crystal & symmetry & case & theory & remark & result & observed \\
\hline
trigonal Al₂InB₅N₈ & P3m1 & - & vdW-DF2 & - & density of states within about 0.4 eV of the Fermi energy 0.207 states/eV per atom & - \\
monoclinic C₆H₃Cl₃ & C2/c & at 2 gigapascals & rVV10 & - & me* 2.47 m0 & - \\
orthorhombic Ni₂PdFe₂Mn & Pmmm & at 1.5 gigapascals & r²SCAN & - & magnetic moment per atom 0.00 μB per atom & - \\
Sr2PtIn3Ga4 & P-4m2 & - & GGA-PBEsol & - & calculated band gap Eg 0.00 eV & - \\
orthorhombic MoP₂ (molybdenum diphosphide) & Cmc2₁ & at 9 gigapascals & r²SCAN & - & distance from molybdenum to the furthest atom in its first coordination sphere 2.465 Å; relative change in volume ΔV/V0 -4.448 % & - \\
tetragonal Zn₄NiZr₅ & P4/mmm & - & MACE-MPA-0 (machine-learned potential) & - & volume per atom 18.1 A^3/atom & - \\
rhombohedral Cu₃AgCo & R3m & - & MACE-MPA-0 (machine-learned potential) & without LO-TO splitting & highest Γ-point phonon frequency 225 cm⁻¹ & - \\
chalcopyrite MgSiN2 & I-42d & -2.4% biaxial strain in the (001) plane & HSE06@PBE & - & calculated band gap Eg 4.74 eV & unstrained MgSiN2 (wurtzite-type superstructure, orthorhombic, Pna21): band gap 5.6 eV (powder, X-ray absorption and emission spectroscopy) \\
cubic Cu₃Ti & Pm3̄m & - & HSE03 & - & maximum atom-resolved spin moment 1.464 μB & - \\
triclinic C₁₄H₁₆Cl₂N₂O₆ & P1̄ & under biaxial strain of +2.4% in the (100) plane & LDA & - & calculated minimum vertical band gap 1.360 eV & - \\
hexagonal SnPt₂Si₂ & P6₃/mmc & - & r²SCAN & - & volume per atom 17.6 A^3/atom & - \\
orthorhombic Cu₂LuSi & Cmcm & (100)-plane biaxial strain: +2%, cell clamped out of plane & GGA-PBEsol & - & calculated band gap Eg 0.00 eV & - \\
Ca8BiAsTe4Br2 & C222 & - & HSE & - & volume per atom 31.3 A^3/atom & - \\
triclinic Sr₁₀N₄SeS₃ & P1 & under biaxial strain of -2% in the (010) plane & GGA-PBEsol & - & me* 0.28 m0 & - \\
orthorhombic RbCs₃OI₂ & Immm & under biaxial strain of +2% in the (001) plane & HSE & - & calculated minimum vertical band gap 2.030 eV; E_strained − E_unstrained 2.409 meV/atom; half-trace of the in-plane stress tensor (compression negative) 0.408 GPa & - \\
Cd4ZnSTe4 & R3m & - & GGA-PBEsol & - & Debye temperature (elastic) 178.3 K & - \\
Ag4In3 & I4/mmm & at 20 GPa & SOGGA & - & volume per atom 16.4 A^3/atom & - \\
tetragonal Ni₂Ru₂Co & I4mm & - & PET-OMat-S (machine-learned potential) & - & lowest zone-centre optic mode frequency (negative when imaginary) 106.8 cm⁻¹ & - \\
monoclinic Pb₃Cd₃Se₂Te₄ & Cm & - & r²SCAN & - & me* 0.27 m0 & - \\
Ni3Al3Si & R-3m & - & r²SCAN & - & B0 162 GPa & - \\
W3VS6Se2 & P3m1 & - & r2SCAN+D3(BJ)-ATM & - & density of states within about 0.4 eV of the Fermi energy 0.088 states/eV per atom; spin polarization P close to the Fermi level -49.37 %; maximum atom-resolved spin moment 0.895 μB & - \\
tetragonal CoRh₂MgC & P4/mmm & - & r²SCAN & - & polycrystalline shear wave velocity 3.541 km s⁻¹; Debye temperature (elastic) 508.2 K & - \\
cubic FeCrV₂ & Fm3̄m & same cell size and shape as V₂MoFe & MACE-MPA-0 (machine-learned potential) & - & B0 137 GPa & - \\
monoclinic C₂₂H₁₄N₂ & P2₁/c & - & r2SCAN+D3(BJ)-ATM & - & volume per atom 9.2 A^3/atom & volume 9.59 Å³/atom (293 K, diffraction) \\